crystal	space group	system	theory	remark	result	experimental value
BN (boron nitride)	-	two-dimensional crystal, +1% biaxial strain in its plane	hybrid DFT (HSE06)	-	computed bandgap energy 5.7 eV	-
ordered GaP₀.₆As₀.₄	Cm, No. 8	-	GFN1-xTB (tight binding)	-	VRH shear modulus G 34.85 GPa; polycrystalline Young's modulus (Hill) 88.47 GPa; Poisson's ratio (Voigt–Reuss–Hill average) 0.269; hardness (Vickers, empirical estimate) 5.262 GPa; speed of sound (longitudinal, polycrystalline) 5.088 km/s; isotropic aggregate VS 2.858 km/s	-
In₄GaNSb₄	Cm, No. 8	-	DFT (r2SCAN)	-	formation enthalpy -0.1 eV/atom	-
ordered Hf₀.₂₅Ti₀.₇₅O₂	C222, No. 21	-3% biaxial strain in the (100) plane	GFN1-xTB (tight binding)	-	strain energy per atom 12.07 meV per atom; avg. in-plane stress (+ = tension) -6.175 GPa	-
BaGdSi₄ (barium gadolinium silicide)	Immm, No. 71	+2% biaxial strain in the (010) plane, other dimensions held	DFT (PBEsol)	-	total magnetic moment per atom 1.1 Bohr magnetons per atom	-
ordered Ge₀.₅Si₀.₅O₂	Cmmm, No. 65	-	hybrid DFT (HSE06)	-	computed bandgap energy 4.8 eV	-
ZrGeO₄ (zirconium orthogermanate)	P4/nbm, No. 125	-	DFT (PBE)	-	lowest Γ-point phonon frequency excluding acoustic modes (imaginary reported as negative) 138.3 cm^-1; average electronic part of the relative permittivity 5.119; mean long-wavelength refractive index 2.262; birefringence Δn (ne − no) 0.006	-
rock salt sodium bromide	-	-0.75% biaxial strain in the (111) plane	DFT (PBE)	-	volume per atom 27 Å³ per atom	unstrained NaBr (Fm-3m): volume = 26.65 Å³/atom (305 K, diffraction)
Cd₆SeSTe₄	P3, No. 143	-	SevenNet-l3i5 (machine-learned potential)	-	volume per atom 33 Å³ per atom	-
ordered Mg₀.₅Zn₀.₅O	P6̄m2, No. 187	-2.25% biaxial strain in the (10-10) plane	DFT (PBEsol)	-	c lattice constant 4.180 Å; density ρ 4.597 g/cm3; average distance from each atom to its closest neighbor 2.012 Å; shortest O–neighbor distance in the first coordination shell 2.012 Å; largest O–ligand distance in the first coordination shell 2.090 Å; ε⊥ (normal to the (101̄0) plane) 2.766 %	-
HPbOCl	Pnma	-	rev-vdW-DF2	-	me* 0.86 m₀	-
Ba₂ZrFeO₆ (barium zirconium iron oxide)	Fm3̄m, No. 225	-	DFT (r2SCAN)	-	mean density of states in a window of roughly ±0.2 eV centred on EF 0.158 states/eV per atom; degree of spin polarisation around EF 99.99 %; largest on-site spin moment 3.557 Bohr magnetons	-
HfZrVSe₆ (hafnium zirconium vanadium selenide)	-	two-dimensional crystal, +2% biaxial strain in its plane	DFT (PBEsol)	-	average distance from each atom to its closest neighbor 2.680 Å; shortest Se–neighbor distance in the first coordination shell 2.602 Å	-
Ag6Cr2O8BrCl	P4mm	-	PET-MAD-S 1.6+D3(BJ) (machine-learned potential)	-	volume per atom 16 Å³ per atom	-
HfZrTiN₃ (hafnium zirconium titanium nitride)	P3m1, No. 156	-1.2% biaxial strain in the (0001) plane	DFT (PBEsol)	-	mean density of states in a window of roughly ±0.2 eV centred on EF 0.333 states/eV per atom; strain energy per atom 4.662 meV per atom; avg. in-plane stress (+ = tension) -5.790 GPa	-
C40 titanium disilicide	-	-	MACE-MPA-0 (machine-learned potential)	-	VRH shear modulus G 115.9 GPa; polycrystalline Young's modulus (Hill) 283.1 GPa; elastic stiffness coefficient c11 290.3 GPa; elastic stiffness coefficient c12 60.57 GPa; elastic stiffness coefficient c13 106.1 GPa; elastic stiffness coefficient c33 446.4 GPa	TiSi2 (Fddd): shear modulus = 116.9 GPa (single crystal, Hill average of Nakamura's measured elastic constants), Young's modulus = 255.6 GPa (ceramic, 293 K, hot pressed, grain size 20-30 um)
GeSc4Te7	P-3m1	-	rVV10	-	elastic stiffness coefficient c13 17.14 GPa; elastic stiffness coefficient c33 49.37 GPa; elastic stiffness coefficient c44 13.88 GPa; Poisson's ratio (Voigt–Reuss–Hill average) 0.258	-
half-Heusler ErNiSb	F-43m	-2.25% biaxial strain in the (001) plane	DFT (PBEsol)	-	average Fermi velocity 0.506 10⁵ m/s; degree of spin polarisation around EF -92.80 %; largest on-site spin moment 2.640 Bohr magnetons; avg. in-plane stress (+ = tension) -5.166 GPa	-
TaAsCl	-	two-dimensional crystal, +1.6% uniaxial strain along a shortest lattice vector	AM05	doubtful: the cells may differ in a second way, such as a distortion that only some of them made, so their differences needn't come from the stated change	WF 5.0 eV	-
Ga2TeSe	P3m1	+1.6% biaxial strain in the (0001) plane	PET-OMat-S+D3(BJ) (machine-learned potential)	-	volume per atom 28 Å³ per atom	-
cubic lanthanum scandium oxide	-	-	DFT (PBEsol)	-	formation enthalpy -3.4 eV/atom	-
ZrSn₃S₈ (zirconium tin sulfide)	C2/m, No. 12	-	PBE+D3(BJ)	-	cell length a 23.89 Å; lattice constant b 3.655 Å; c lattice constant 6.370 Å; density ρ 4.341 g/cm3; average distance from each atom to its closest neighbor 2.569 Å; conventional unit cell angle β 104.5 degrees	-
intermetallic AlCu	P1̄, No. 2	-	DFT (PBEsol)	-	mean density of states in a window of roughly ±0.2 eV centred on EF 0.223 states/eV per atom	-
Zn₂Te₃O₈	C2/c, No. 15	+2% biaxial strain in the (001) plane	DFT (PBEsol)	-	strain energy per atom 3.332 meV per atom; avg. in-plane stress (+ = tension) 1.964 GPa	-
ZnSiN₂ (zinc silicon nitride)	P6̄m2, No. 187	-	SevenNet-0 (machine-learned potential)	-	incompressibility 193 GPa	-
AlPN₂	P6̄m2, No. 187	-	PBE+D3(BJ)	-	volume per atom 12 Å³ per atom	-
VSe (vanadium(II) selenide)	Cmcm, No. 63	-	RPBE	-	computed bandgap energy 0.5 eV	-
ScTaO₄ (scandium orthotantalate)	Cmc2₁, No. 36	+2.4% uniaxial strain along [100]	DFT (r2SCAN)	-	volume per atom 13 Å³ per atom	-
RbLiTa2O6	Fm-3m	at 2.5 GPa	DFT (PBEsol)	without LO-TO splitting	highest phonon wavenumber at q = 0 (without LO–TO splitting) 947 cm^-1	-
intermetallic FeCo₂Ni	P4/mmm, No. 123	-	DFT (PBE)	-	total magnetic moment per atom 1.6 Bohr magnetons per atom	-
Mg₂SnSiO₆	Cm, No. 8	-	MACE-MPA-0+D3(BJ) (machine-learned potential)	-	volume per atom 11 Å³ per atom	-
Ti₂N₂O	Cmc2₁, No. 36	-	PBE+rVV10L	-	volume per atom 17 Å³ per atom	-